DFT results

r²SCAN gives a (110)-oriented tetragonal Mn₅ZnGa₄ surface in P4/mmm a work function of 4.42 eV.
HSE gives orthorhombic ordered Ga₀.₅Al₀.₅N in Pmc2₁ a theoretical least direct gap of 4.38 eV and a theoretical band gap with spin-orbit coupling of 4.37 eV.
r2SCAN+rVV10 predicts that orthorhombic Ba₂GeS₄ in Pnma has a volume of 26.9 Å³/atom. Experiment gives Ba2GeS4 (Pnma) a volume of 26.92 Å³/atom (diffraction).
r²SCAN gives monoclinic ordered MgGeAs₁.₅P₀.₅ in C2 a bulk modulus of 62 GPa.
r²SCAN predicts that FeCo5Ga4 in R-3m has a largest atomic moment of 3.03 μB, a magnetisation of 0.00 T, a size of the spin polarisation at Fermi level of 0.00 % and a lead of parallel spins over the best other order of -5 meV per magnetic atom.
PBEsol+DMFT at 600 K with a fixed double counting, paramagnetic predicts that cubic Y₁₂Co₆Cu in Im3̄ has a paramagnet's gap by DMFT of 0.0 eV, a mass enhancement by DMFT of 1.10, an electronic heat capacity coefficient γ by DMFT, per formula unit of 44.8 mJ/(mol K²), a largest instantaneous local moment along one axis by DMFT of 1.42 μB and a paramagnet's largest lasting local moment along one axis by DMFT of 0.14 μB.
AFQMC on cohesion (with the RPA's size correction) predicts that Ba2YNbO6 in Fm-3m has a cohesive energy by AFQMC of 6.615 eV per atom and a share of the cohesive energy that comes from correlation of 36 %.
r2SCAN+U gives olivine ferric orthophosphate in Pnma a volume of 11.5 Å³/atom. In experiments on it, the volume is 11.32 Å³/atom (diffraction).
r²SCAN predicts that the (101) surface of SiSe in Pnma has a work function of 4.23 eV.
r²SCAN predicts that a (102)-oriented tetragonal ordered BeTe₀.₅Se₀.₅ surface in I4̄2d has a surface energy of 0.47 J/m2.
r2SCAN+U gives monoclinic Ca₂TaMoO₆ in P2₁/m a formation energy of -3.08 eV/atom.
the RPA on a reaction (on r2SCAN's orbitals) gives alpha-trilithium hexahydroaluminate a mean energy to give off all its H2 by the RPA of 0.98 eV per molecule.
r2SCAN+rVV10 gives tetragonal Sr₄Bi₂O in I4/mmm a formation energy of -1.74 eV/atom.
r²SCAN gives hexagonal AlNb₃O₉ in P6̄c2 a volume of 19.4 Å³/atom.
r2SCAN+rVV10 predicts that a (110)-oriented tetragonal In₂SnSe surface in I4̄2d has a surface energy of 0.49 J/m2.
r²SCAN predicts that a (111)-oriented tetragonal FePd₆Bi surface in P4/mmm has a surface energy of 1.40 J/m2.
HSE predicts that monoclinic ordered Sr₀.₇₅Ca₀.₂₅SiO₃ in C2 has a theoretical least direct gap of 6.20 eV and a theoretical band gap with spin-orbit coupling of 6.20 eV.
r²SCAN gives tetragonal Ba₄Sr₃Mg in P4/mmm a formation energy of -0.02 eV/atom.
the RPA on the bulk modulus (on r2SCAN's orbitals) gives CeN in Fm-3m a bulk modulus by the RPA of 173 GPa. In experiments on it, the bulk modulus is 135.2 GPa (powder, angle-dispersive synchrotron XRD in diamond anvil cell).
r²SCAN predicts that orthorhombic LaSnBi in Cmcm has a net magnetic moment of 0.00 μB/atom.
PBEsol+DMFT at 600 K with a fixed double counting, paramagnetic gives monoclinic Co₂GeSi in P2₁ a paramagnet's gap by DMFT of 0.0 eV, a mass enhancement by DMFT of 1.36, an electronic heat capacity coefficient γ by DMFT, per formula unit of 2.6 mJ/(mol K²), a largest instantaneous local moment along one axis by DMFT of 1.34 μB and a paramagnet's largest lasting local moment along one axis by DMFT of 0.10 μB.
r²SCAN gives rhombohedral ZrTiC in R3m a volume of 15.2 Å³/atom.
r2SCAN+rVV10 gives juangodoyite Na₂Cu(CO₃)₂ in P2₁/c a volume of 11.3 Å³/atom. When Na2Cu(CO3)2 (P21/c) is measured, the volume is 11.61 Å³/atom (diffraction).
HSE gives Magnéli phase tetravanadium heptoxide a largest atomic moment of 1.48 μB, a magnetisation of 0.00 T and a lead of parallel spins over the best other order of -3 meV per magnetic atom.
r2SCAN+U gives delafossite copper(I) gallium oxide a density of 6.28 g/cm³ and an energy above competing phases of -27 meV/atom. Measurements on CuGaO2 (R-3m) find a density of 6.034 g/cm³ (X-ray).
the Wannier-Mott model (on r2SCAN's masses and permittivity) predicts that tetragonal Al₂SiTe in I4̄2d (remark: by the Wannier-Mott model) has a theoretical binding energy of the exciton that the optical gap counts of 0.02 eV.
a learned potential, Reuss's bound at 300 K, on a structure that the potential relaxed and DFT didn't predicts that GaAl2N3 in Cmc21 has a Reuss bulk modulus at 300 K by a learned potential of 201.0 GPa.
PBEsol+DMFT at 600 K with a fixed double counting, paramagnetic predicts that Co5SiB2 in I4/mcm has a paramagnet's gap by DMFT of 0.0 eV, a mass enhancement by DMFT of 1.59, an electronic heat capacity coefficient γ by DMFT, per formula unit of 39.5 mJ/(mol K²), a largest instantaneous local moment along one axis by DMFT of 1.46 μB and a paramagnet's largest lasting local moment along one axis by DMFT of 0.39 μB.
r2SCAN+DMFT at 600 K with a fixed double counting, paramagnetic predicts that V2Cr2C3 in Cmcm (double counting: fixed, bands: r2scan, kelvin: 600) has a mass enhancement by DMFT of 1.35, an electronic heat capacity coefficient γ by DMFT, per formula unit of 19.2 mJ/(mol K²), a paramagnet's largest lasting local moment along one axis by DMFT of 0.47 μB and a largest instantaneous local moment along one axis by DMFT of 1.99 μB.
HSE gives Heusler Fe₂TiSi a theoretical least direct gap of 2.11 eV. As measured, Fe2TiSi (full Heusler L2_1, Fm-3m) has a band gap of 0.4 eV (film, 300 K, optical absorption).
r2SCAN+rVV10 gives cubic antiperovskite Ca₃AsN a density of 3.30 g/cm³, an energy above competing phases of 6 meV/atom and a cohesive energy of 4.22 eV/atom.
the RPA on formation and cohesion (on r2SCAN's orbitals) predicts that AlB2-type yttrium diboride has a formation energy by the RPA of -0.65 eV per atom and a cohesive energy by the RPA of 5.81 eV per atom.